At the RPBE level, Ag5NiSn2 [Pmm2] shows a density of states within about 0.2 eV of the Fermi level of 0.391 states/eV per atom.

At the GGA-PBEsol level, a nanosheet of ordered W₀.₅Mo₀.₅Te₂ (biaxial in-plane strain ε = +2%) shows a work function of 4.58 eV.

According to GGA-PBEsol, ordered Mg₂Cd₀.₅Zn₀.₅As₂ [Pm, No. 6] (remark: without LO-TO splitting) has a highest zone-center phonon frequency of 296 cm-1.

According to DFT-LDA, ordered AgTa₀.₅Nb₀.₅O₃ [R3̄, No. 148] (remark: doubtful: it includes the strain energy of another functional's geometry) has a formation energy of -2.23 eV/atom.

According to GGA-PBE, TiTaSiGe [Pmmm] has a density of states within about 0.2 eV of the Fermi level of 0.542 states/eV per atom.

At the GGA-PBEsol level, Ga3AlAs4 [Cm] (+1% biaxial strain in the (001) plane) (remark: without LO-TO splitting) shows a highest zone-center phonon frequency of 350 cm-1.

When PbS (Fm-3m) is measured, the hole mass is 0.1 m_e. At the GLLB-SC level, rock salt PbS shows a hole mass (harmonic mean over directions) of 0.174 m_e.

At the r2SCAN meta-GGA level, Ba2 O6 Ru1 Zr1 [Fm3̄m, No. 225] shows a density of states within about 0.2 eV of the Fermi level of 0.256 states/eV per atom, a spin polarisation near the Fermi level of -100 % and a largest spin moment on one atom of 1.139 μB.

At the optB86b-vdW level, InB2Sb3 [P-6m2] shows a density of states within about 0.4 eV of the Fermi level of 0.338 states/eV per atom.

Experiment gives Tm (P63/mmc) a volume of 30.27 Å³/atom (diffraction). According to CHGNet 0.3.0 (machine-learned potential), hcp Tm [P6₃/mmc, No. 194] has a volume of 30.1 Å³/atom.

At the GGA-PBE level, As2 Ca1 Co1 Pd1 [P4̄m2, No. 115] shows a net magnetic moment of 0.00 μB/atom.

According to PBE+U, Sr2MnSn2O7 [P-421m] has a formation energy of -2.38 eV/atom.

In experiments on W5Si3 (I4/mcm), a = 9.64 Å (tetragonal) and the density is 14.56 g/cm³ (W5Si3-type, D8m, X-ray). According to GGA-PBEsol, W5Si3 [I4/mcm] has a lattice constant a of 9.597 Å, a lattice constant c of 4.938 Å, a density of 14.65 g/cm³, a mean distance to the nearest neighbour of 2.510 Å, a shortest distance from W to its first shell of neighbours of 2.469 Å and a longest distance from W to its first shell of neighbours of 3.207 Å.

At the GGA-PBE level, A15 Zr3Au [Pm-3n] (+1% biaxial strain in the (110) plane) shows a density of 9.178 g/cm³, a mean distance to the nearest neighbour of 2.843 Å, a shortest distance from Zr to its first shell of neighbours of 2.762 Å, a longest distance from Zr to its first shell of neighbours of 3.422 Å and a strain normal to the (110) plane of -0.929 %.

At the r2SCAN meta-GGA level, ordered InP₀.₂As₀.₈ [Cm, No. 8] shows a mean distance from the In site to its 4 nearest neighbours of 2.628 Å.

According to r2SCAN meta-GGA, 1H-CaAlSi (biaxially strained by +0.5% in the (0001) plane) has a density of states within about 0.2 eV of the Fermi level of 0.321 states/eV per atom, a mean Fermi velocity of 6.863 10⁵ m/s, an energy relative to the unstrained cell of 0.594 meV/atom and a mean in-plane stress, positive in tension of 1.018 GPa.

At the PW91 level, S2 Sc1 Tl1 [P6₃/mmc, No. 194] (biaxially strained by +2.4% in the (101̄0) plane) shows a hole mass (harmonic mean over directions) of 0.364 m_e.

According to GGA-PBEsol, Sb1 Se2 [C2/c, No. 15] (remark: doubtful: the gap is so narrow that the bands may be inverted) has a mean electron effective mass of 0.11 m_e.

According to GGA-PBEsol, Cr1 Hf1 Mo2 [P2/m, No. 10] has a density of states within about 0.2 eV of the Fermi level of 0.847 states/eV per atom, a mean Fermi velocity of 4.428 10⁵ m/s, a shear modulus (Hill average) of 75.21 GPa, a Young's modulus (Hill average) of 202.2 GPa, a Poisson's ratio (Hill average) of 0.344 and a longitudinal speed of sound in a polycrystal of 5.292 km/s.

According to MACE-MPA-0 (machine-learned potential), Cu1 O6 Sr2 Tl2 [Cmce, No. 64] (uniaxial strain ε = -0.8% along [010]) has a volume of 15.1 Å³/atom.

According to GGA-PBE, SbGa5P3As3 [P3m1] (at 4.5 GPa) has a lattice constant a of 3.886 Å, a lattice constant c of 20.60 Å, a density of 4.859 g/cm³, a mean distance to the nearest neighbour of 2.402 Å and a mean distance from the Sb site to its 4 nearest neighbours of 2.746 Å.

According to GGA-PBEsol, VCr2O6 [P42/mnm] has a net magnetic moment of 0.56 μB/atom.

At the r2SCAN meta-GGA level, Al2 N1 P1 [P3m1, No. 156] (biaxially strained by +1% in the (0001) plane) (remark: doubtful: the gap is so narrow that the bands may be crossed or inverted) shows a computed smallest direct gap of 0.045 eV.

According to r2SCAN+rVV10, ordered Cd₀.₂Mg₀.₈O [I4̄m2, No. 119] (biaxially strained by +1.6% in the (001) plane) has a mean electron effective mass of 0.40 m_e.

At the DFT-LDA level, ordered Sr₀.₅Ca₀.₅ZrO₃ [Imm2, No. 44] shows a lowest optical phonon at the zone centre (negative if imaginary) of -42.77 cm⁻¹, a mean electronic relative permittivity of 4.667 and a long-wavelength refractive index (mean over directions) of 2.160.

According to GGA-PBEsol, Au3 Cu3 Sn2 [Pmm2, No. 25] has a density of 12.75 g/cm³, a mean distance to the nearest neighbour of 2.695 Å, a lattice constant a of 4.245 Å, a lattice constant b of 5.841 Å, a lattice constant c of 5.351 Å and a mean distance from the Au site to its 12 nearest neighbours of 2.881 Å.

At the vdW-DF-cx level, Au3 Na1 Se2 [P3̄m1, No. 164] shows an elastic constant C13 of 20.62 GPa, an elastic constant C33 of 30.08 GPa, an elastic constant C44 of 18.06 GPa, a Poisson's ratio (Hill average) of 0.365, a longitudinal speed of sound in a polycrystal of 2.177 km/s and a transverse speed of sound in a polycrystal of 1.004 km/s.

At the r2SCAN meta-GGA level, C1 Hf3 N2 [C2/m, No. 12] (biaxially strained by -2% in the (001) plane) shows a volume of 11.4 Å³/atom.

At the MACE-MPA-0 (machine-learned potential) level, C2 In2 Mn3 Re3 [P4̄m2, No. 115] ((001) plane strained biaxially by -4.5%, remaining dimensions unchanged) (remark: not the ground state) shows an energy relative to the unstrained cell of 96.41 meV/atom and a mean in-plane stress, positive in tension of -30.43 GPa.

At the PW91 level, HfO2 [P42/nmc] (remark: doubtful: it includes the strain energy of another functional's geometry) shows an energy relative to the fluorite structure of -34.87 meV/atom.

At the PET-OMAD-S (machine-learned potential) level, ordered Hf₀.₅Zr₀.₅SiO₄ [C222, No. 21] (uniaxial strain ε = +0.5% along [100]) shows an energy relative to the unstrained cell of 0.150 meV/atom and a uniaxial stress, positive in tension of 0.891 GPa.

At the r2SCAN+rVV10 level, SrHf3O6 [P4/mmm] shows a density of states at the Fermi level of 0.536 states/eV per atom.